Calculated properties

Crystal	Space group	System	measured	Functional	Remark	Result
BaSrHf2O6	P4/mmm	-	-	hybrid DFT (HSE06)	-	theoretical smallest direct gap 5.532 eV
ordered GeS0.25Se0.75	Pm	under uniaxial strain of +2% in the [010] direction, other dimensions fixed	-	DFT (LDA)	doubtful: it relaxed to a cell whose proportions differ from the given one's by over 8%	theoretical smallest direct gap 0.872 eV
Ta2Pt2AlIn	P-4m2	-	-	HISS	-	theoretical smallest direct gap 1.715 eV
tetragonal perovskite KNbO3	-	under +5.4% shear between [110] and [001]	-	hybrid DFT (HSE06)	-	theoretical smallest direct gap 4.447 eV; energy relative to the unstrained cell 7.958 meV/atom; shear stress 4.370 GPa
ordered CsPt2Se0.5S2.5	Cm	-	-	r2SCANh	-	theoretical smallest direct gap 2.066 eV
scandium indium aluminum nitride (Sc3InAl2N6)	Amm2	under uniaxial strain of +2.4% in the [010] direction, other dimensions fixed	-	DFT (r2SCAN)	-	theoretical smallest direct gap 1.208 eV
Cs2TiCl2Br4	I4/mmm	-	-	hybrid DFT (HSE06)	-	theoretical smallest direct gap 2.708 eV
ordered Sn0.5Ge0.5S0.5Te0.5	Pm	uniaxial strain ε = -3% along [010]	-	DFT (LDA)	-	theoretical smallest direct gap 0.744 eV
AlGaN2	P-3m1	-	-	DFT-PBEsol	-	theoretical smallest direct gap 2.103 eV
lutetium scandium niobium oxide (Lu2ScNbO7)	Cmcm	-	-	hybrid DFT (HSE06)	-	theoretical smallest direct gap 4.321 eV
calcium lead chloride (Ca2PbCl6)	P-31m	-	-	HSE06+D3	-	theoretical smallest direct gap 5.099 eV
gallium aluminum arsenide (Ga4Al3As7)	R3	pressurized to 4 GPa	-	hybrid DFT (HSE06)	-	theoretical smallest direct gap 2.397 eV; hole mass (harmonic mean over directions) 0.205 m_e
sodium cadmium arsenide (Na4CdAs2)	R-3m	-	-	hybrid DFT (HSE06)	-	theoretical smallest direct gap 1.215 eV; hole mass (harmonic mean over directions) 0.644 m_e; shear modulus (Hill average) 11.70 GPa; Young's modulus (Hill average) 29.88 GPa; elastic constant C11 43.68 GPa; elastic constant C12 10.55 GPa
K3TaSeTe3	R3m	under uniaxial strain of +1% in the [0001] direction, other dimensions fixed	-	revM11	-	theoretical smallest direct gap 6.275 eV
Cd2Mg4S5Se	P3m1	under +1.5% shear between [11-20] and [0001]	-	MS0	-	theoretical smallest direct gap 1.849 eV
CuGa2PS2	I-4m2	uniaxial strain ε = +4.5% along [001]	-	hybrid DFT (HSE06)	-	theoretical smallest direct gap 1.644 eV; hole mass (harmonic mean over directions) 0.403 m_e
mercury gallium chloride (HgGaCl4)	P-1	uniaxial strain ε = -2.4% along [100]	-	HSE06+D3	-	theoretical smallest direct gap 4.126 eV; energy relative to the unstrained cell 1.302 meV/atom; uniaxial stress, positive in tension -0.333 GPa
francium hafnium hydride (Fr2HfH6)	P-3m1	-	-	r2SCAN0	-	theoretical smallest direct gap 4.360 eV
cesium palladium sulfide (Cs2PdS2)	Immm	-	-	CAM-B3LYP	-	theoretical smallest direct gap 5.819 eV
ordered Cd0.5Zn0.5Se0.875Te0.125	Pmm2	under +1.5% shear between [001] and [100]	-	evGW@r2SCAN	-	theoretical smallest direct gap 1.656 eV
2H-WSe2	P63/mmc	under +2.25% shear between [1-100] and [11-20]	unstrained WSe2 (P63/mmc): smallest direct gap 1.69 eV (0 K, reflectance of the A exciton)	rev-vdW-DF2	-	theoretical smallest direct gap 1.514 eV
Ga3AlPAs3	Pmm2	-	-	evGW0@PBEsol	-	theoretical smallest direct gap 1.919 eV
barium carbide (BaC2)	C2/c	-	-	hybrid DFT (HSE06)	-	theoretical smallest direct gap 3.384 eV
silver lead molybdenum oxide (Ag2PbMo2O8)	R-3m	-	-	hybrid DFT (HSE06)	-	theoretical smallest direct gap 3.893 eV
CuAs3O8	C2/m	-	-	hybrid DFT (HSE06)	-	theoretical smallest direct gap 0.949 eV
ordered Mg0.5Cd0.5Se	Amm2	-	-	DSH	-	theoretical smallest direct gap 2.925 eV
hafnium platinum sulfide (Hf2PtS6)	C2/m	pressurized to 6 GPa	-	HISS	-	theoretical smallest direct gap 1.690 eV; hole mass (harmonic mean over directions) 0.585 m_e
SrGeP2O8	C2/m	+1.2% biaxial strain in the (001) plane	-	hybrid DFT (HSE06)	-	theoretical smallest direct gap 6.498 eV; median energy of the optical transitions 14.41 eV
magnesium cadmium zinc oxide (MgCdZn4O6)	P3	(0001)-plane biaxial strain: +3%	-	HSEsol	-	theoretical smallest direct gap 2.430 eV
cinnabar-type HgSe	-	under +2.4% shear between [11-20] and [1-100]	unstrained HgSe (F-43m): band gap 0.0 eV (zero-gap material)	GW (G₀W₀@HSE06)	-	theoretical smallest direct gap 1.762 eV; median energy of the optical transitions 4.542 eV
rock salt BaO	Fm-3m	-	smallest direct gap 3.98 eV (NaCl type, single crystal, 2 K, direct gap at X point)	AM05	-	theoretical smallest direct gap 1.970 eV
chalcopyrite CuGaS2	I-42d	(110)-plane biaxial strain: -1.2%	unstrained CuGaS2 (chalcopyrite, I-42d): band gap 2.4 eV (300 K)	MS1	-	theoretical smallest direct gap 1.240 eV